crystal & symmetry & theory & atomic volume [Å^3/atom] & expt. \\
\hline
BaSr$_{2}$Ag$_{4}$ & Immm & PBEsol & 29.5 & - \\
selenium & R$\bar{3}$m & HSE06+D3(BJ) & 24.1 & Se (P21/c): volume 30.13 Å³/atom (diffraction) \\